beta-Cs2I4O11: calculated and measured properties

Volume. Calculations give 19.44 Å³/atom with DFT (r2SCAN). Measurements give 19.29 Å³/atom (293 K, diffraction).